germanium(II) fluoride (P212121), +4.5% uniaxial deformation along [001]
functional: rev-vdW-DF2
volume per atom: 16.2 Å³ per atom
lab value: unstrained GeF2 (P212121): volume 16.73 Å³/atom (diffraction)

HfO2 (Pa-3)
functional: r²SCAN
volume per atom: 11.4 Å³ per atom
lab value: HfO2 (P21/c): volume 11.53 Å³/atom (diffraction)

CdZn3Se4 (Pm)
functional: PET-OMat-S (machine-learned potential)
volume per atom: 25.1 Å³ per atom

AgInO6Si2 (I-42m)
functional: r²SCAN
volume per atom: 9.2 Å³ per atom

Ni3Pb2Se2 shandite, (10-10) biaxial strain, ε = +1.5%
functional: PBEsol
volume per atom: 18.5 Å³ per atom
lab value: unstrained Ni3Pb2Se2 (R-3m): volume 18.59 Å³/atom (diffraction)

Cl3Si (C2/m)
functional: SevenNet-l3i5+D3(BJ) (machine-learned potential)
volume per atom: 29.4 Å³ per atom

CaCuO2 (P4/mmm), -4.5% biaxial strain in the (100) plane
functional: PBEsol+D3(BJ)
volume per atom: 10.4 Å³ per atom

B2 cobalt monoaluminide (Pm-3m)
functional: revTPSS
volume per atom: 11.2 Å³ per atom

double perovskite Ba2CaIrO6
functional: PET-OMat-S (machine-learned potential)
remark: not the ground state
volume per atom: 15.1 Å³ per atom
lab value: volume 14.63 Å³/atom (298 K, diffraction)

Mg3O4Zn (P4/mmm)
functional: WC
volume per atom: 9.5 Å³ per atom

Mg3Ag2P2S (P4/mmm)
functional: PET-OMAD-S (machine-learned potential)
volume per atom: 17.6 Å³ per atom

S4SeSn5 (Immm), (001) biaxial strain, ε = -1%
functional: PBE
volume per atom: 25.2 Å³ per atom

Al4N5Y (I4/m)
functional: PBE
volume per atom: 9.9 Å³ per atom

AlGa3N8Sc4 (P-4)
functional: PBE
volume per atom: 13.0 Å³ per atom

CuPd2 (Cmcm), at p = 8 GPa
functional: PBEsol
volume per atom: 13.1 Å³ per atom

Li2MgMn3O8 (R-3m), -2.4% biaxial strain in the (0001) plane
functional: PBE
volume per atom: 9.7 Å³ per atom

CMoNTi (Cm), (001) biaxial strain, ε = -1.2%
functional: PBEsol
volume per atom: 10.4 Å³ per atom

CaZn5 (F-43m)
functional: PBE+D4
volume per atom: 17.4 Å³ per atom

HgBeS2 (P63mc)
functional: PET-OMAD-S (machine-learned potential)
volume per atom: 19.1 Å³ per atom

GeNi3Si2 (Pm)
functional: LDA
volume per atom: 11.5 Å³ per atom

Al4CoCu (P4/mmm)
functional: PBEsol
volume per atom: 15.2 Å³ per atom

A15 V3Ge (Pm-3n), +2% uniaxial strain along [111]
functional: PBEsol
volume per atom: 13.2 Å³ per atom
lab value: unstrained V3Ge (Pm-3n): volume 13.55 Å³/atom (diffraction)

AgLaO3 (Pm-3m)
functional: SevenNet-l3i5 (machine-learned potential)
volume per atom: 13.9 Å³ per atom

N3Nb2V (P-3m1), at p = 1.5 GPa
functional: SevenNet-0 (machine-learned potential)
volume per atom: 10.3 Å³ per atom